Calculated properties

[RPBE] orthorhombic ZnAs: theoretical Eg^dir = 0.54 eV
[vdW-DF3-opt2] rutile-type ZnF2: theoretical Eg^dir = 3.47 eV [observed: band gap 7.0 eV]
[HLE17] samarium bismuth tungsten oxide SmBiW2O9 [Pnma, No. 62], based on the r2SCAN crystal structure (remark: 4f levels left out): theoretical Eg^dir = 3.26 eV
[BEEF-vdW] Li2 O6 Te1 W1 [P2_1/c, No. 14]: theoretical Eg^dir = 3.69 eV
[vdW-DF2] olivine-type Cd2GeO4 [Pnma]: theoretical Eg^dir = 0.84 eV
[rev-vdW-DF2] dolerophanite (Cu2O(SO4)): theoretical Eg^dir = 0.32 eV
[HISS] barium yttrium indium selenide Ba2YInSe5 [Cmc2_1, No. 36], at the r2SCAN+rVV10 geometry: theoretical Eg^dir = 2.40 eV [observed: band gap 2.31 eV (powder, diffuse reflectance)]
[r²SCANh] Ba6SbB3S12 [P21/c]: theoretical Eg^dir = 3.44 eV
[r²SCAN0] vacancy-ordered double perovskite Cs2TeI6, at the r2SCAN+rVV10 geometry: theoretical Eg^dir = 2.82 eV
[HSE06] H3 In1 O3 [R-3, No. 148]: theoretical Eg^dir = 4.77 eV [observed: H3 In1 O3 (Im-3): band gap 5.15 eV]
[HSE06] rock-salt CaTe: theoretical Eg^dir = 3.53 eV
[G0W0 from r²SCAN+U] rock-salt CrN [Fm-3m], on the r2SCAN structure: theoretical Eg^dir = 1.99 eV